Within SCAN, a substitutional Bi impurity at the Co site in PdCoO2 delafossite (25% Bi doping) is found to have a D(E) averaged from about 0.4 eV below to about 0.4 eV above EF of 0.447 states/eV per atom.

Within r2SCAN+D3(BJ)-ATM, a neutral Pd vacancy (site 3 of 3) in La2Pd4As3P (P-4m2) (40-atom cell) is found to have a D(E) averaged from about 0.4 eV below to about 0.4 eV above EF of 0.403 states/eV per atom.

Bi substituting for Sb in La4SbSe3 (I4/mmm) (1 in 5) was studied in vdW-DF3-opt2, where its D(E) averaged from about 0.4 eV below to about 0.4 eV above EF equals 0.541 states/eV per atom.

HfZrIr4Zn2 (I-4m2, #119) was studied in GGA-PBEsol, where its D(E) averaged from about 0.4 eV below to about 0.4 eV above EF equals 0.330 states/eV per atom.

Neutral H in an interstitial position in TiMo3C2N2 (P3m1, #156) (32-atom simulation cell) was studied in HSE, where its D(E) averaged from about 0.4 eV below to about 0.4 eV above EF equals 0.217 states/eV per atom, its spin polarization near the Fermi level equals -10.55 %, its net spin magnetisation per cell equals 2.61 Bohr magnetons and its maximum spin magnetic moment on a single atom equals 0.416 Bohr magnetons.

Within HSE, Sc3ZrN4 (Cmmm, #65) is found to have a D(E) averaged from about 0.4 eV below to about 0.4 eV above EF of 0.136 states/eV per atom.

Within LDA (VWN), RuNi8 (I4/mmm, #139) is found to have a D(E) averaged from about 0.4 eV below to about 0.4 eV above EF of 1.607 states/eV per atom, a spin polarization near the Fermi level of -25.34 % and a maximum spin magnetic moment on a single atom of 0.857 Bohr magnetons.

Within optPBE-vdW, a neutral vacancy on the Zn sublattice (site 1 of 2) in PdZn3 (I4/mmm, #139) (36-atom simulation cell) is found to have a D(E) averaged from about 0.4 eV below to about 0.4 eV above EF of 0.263 states/eV per atom.

Within HSE, a neutral In vacancy in ZrTiPdIn (P4mm) (32-atom cell) is found to have a D(E) averaged from about 0.4 eV below to about 0.4 eV above EF of 0.861 states/eV per atom.

Neutral Se on the Cr site (site 2 of 2) in Cr3Se4 (P-1, #2) (28-atom simulation cell) was studied in GGA-PBEsol, where its D(E) averaged from about 0.4 eV below to about 0.4 eV above EF equals 0.491 states/eV per atom, its spin polarization near the Fermi level equals 5.43 %, its net spin magnetisation per cell equals 2.986 Bohr magnetons and its maximum spin magnetic moment on a single atom equals 2.620 Bohr magnetons.

Within GGA-PBEsol, Sb substituting for Nb in Nb4O5 (P42/nmc) (1 in 16) is found to have a D(E) averaged from about 0.4 eV below to about 0.4 eV above EF of 0.335 states/eV per atom.

Within rev-vdW-DF2, Ru3CuAl6 (C2, #5) is found to have a D(E) averaged from about 0.4 eV below to about 0.4 eV above EF of 0.344 states/eV per atom.

Within mBEEF, a neutral vacancy on the N sublattice (next to 4 Y and 2 Zr) in Y5Zr3N8 (R-3m, #166) (32-atom simulation cell) is found to have a D(E) averaged from about 0.4 eV below to about 0.4 eV above EF of 0.234 states/eV per atom.

Within GGA-PBEsol, a substitutional Zn impurity at the Al site (6-fold site) in Sr2CaAg2Al7 (C2/m, #12) (1/21 substitution) is found to have a D(E) averaged from about 0.4 eV below to about 0.4 eV above EF of 0.416 states/eV per atom.

Within LDA, neutral W on the Ta site (site 2 of 2) in Ta2NbWS8 (Pmm2, #25) (24-atom simulation cell) is found to have a D(E) averaged from about 0.4 eV below to about 0.4 eV above EF of 0.527 states/eV per atom.

Within GGA-PBEsol, a neutral vacancy on the La sublattice (next to 5 Ga and 2 Sn) in La4Ga3Sn (Pmm2, #25) (32-atom simulation cell) is found to have a D(E) averaged from about 0.4 eV below to about 0.4 eV above EF of 1.003 states/eV per atom.

In experiments on Ce3TiSb5 (P63/mcm), the ordered moment is 2.15 μB (for Ce, 1.5 K, neutron powder diffraction). Ce3TiSb5 (P63/mcm, #193) was studied in r²SCAN, where its D(E) averaged from about 0.4 eV below to about 0.4 eV above EF equals 0.720 states/eV per atom, its spin polarization near the Fermi level equals 56.17 % and its maximum spin magnetic moment on a single atom equals 0.968 Bohr magnetons.

A neutral vacancy on the Ga sublattice in YPt4GaAl2 (R-3m, #166) (32-atom simulation cell) was studied in rev-vdW-DF2, where its D(E) averaged from about 0.4 eV below to about 0.4 eV above EF equals 0.338 states/eV per atom.

Within HISS, neutral Ga on the La site in La2Au4Ga3Sb (P-4m2, #115) (30-atom simulation cell) is found to have a D(E) averaged from about 0.4 eV below to about 0.4 eV above EF of 0.351 states/eV per atom.

Within GGA-PBEsol, N substituting for O (site 4 of 4) in MgTi2O4 (R3m) (1 in 16) is found to have a D(E) averaged from about 0.4 eV below to about 0.4 eV above EF of 0.444 states/eV per atom.

Within OFR2, neutral Al on the In site in Hf9In2Al (P4/mmm, #123) (24-atom simulation cell) is found to have a D(E) averaged from about 0.4 eV below to about 0.4 eV above EF of 0.855 states/eV per atom.

Within GGA-PBEsol, neutral Al on the Hf site (site 2 of 5) in MgHf12Al3 (P4/mmm, #123) (32-atom simulation cell) is found to have a D(E) averaged from about 0.4 eV below to about 0.4 eV above EF of 0.785 states/eV per atom.

NiAgCu5 (I4mm, #107) was studied in r²SCAN, where its D(E) averaged from about 0.4 eV below to about 0.4 eV above EF equals 0.512 states/eV per atom.

V2WMoTe8 (Pmm2, #25) was studied in rVV10, where its D(E) averaged from about 0.4 eV below to about 0.4 eV above EF equals 0.570 states/eV per atom and its maximum spin magnetic moment on a single atom equals 0.741 Bohr magnetons.

A substitutional Zr impurity at the Ti site (14-fold site) in Ti10Sn7 (P-31m, #162) (1/20 substitution) was studied in HSE, where its D(E) averaged from about 0.4 eV below to about 0.4 eV above EF equals 0.602 states/eV per atom.

Within HSE12, Se substituting for Sb in a sheet of GeSbTe3 (1 in 8) is found to have a D(E) averaged from about 0.4 eV below to about 0.4 eV above EF of 0.353 states/eV per atom.

TiAu4 (I4/m) was studied in HSE (remark: doubtful: the average over energy may be far from the value at the Fermi level itself, and can even change the other way), where its D(E) averaged from about 0.4 eV below to about 0.4 eV above EF equals 0.468 states/eV per atom.

Within LDA, a neutral Hf-on-Zr antisite (site 2 of 3) in HfZr3WC5 (R3m) (30-atom cell) (remark: doubtful: the cells may differ in a second way, such as a distortion that only some of them made, so their differences needn't come from the stated change) is found to have a D(E) averaged from about 0.4 eV below to about 0.4 eV above EF of 0.225 states/eV per atom.

Neutral H in an interstitial position in Sn2Ge5C (Pm, #6) (32-atom simulation cell) was studied in r²SCAN, where its D(E) averaged from about 0.4 eV below to about 0.4 eV above EF equals 0.167 states/eV per atom.

Within r²SCAN, the (11-20) surface of SrPdSb (P63/mmc) (4.5 Å film) is found to have a D(E) averaged from about 0.4 eV below to about 0.4 eV above EF of 0.759 states/eV per atom.

A substitutional As impurity at the Sn site (5-fold site) in Ba3Au8Sn3 (P-1, #2) (1/6 substitution) was studied in HISS, where its D(E) averaged from about 0.4 eV below to about 0.4 eV above EF equals 0.338 states/eV per atom.

A neutral vacancy on the Ti sublattice in Ti2NbB4 (Immm, #71) (35-atom simulation cell) was studied in r2SCAN+rVV10, where its D(E) averaged from about 0.4 eV below to about 0.4 eV above EF equals 0.338 states/eV per atom.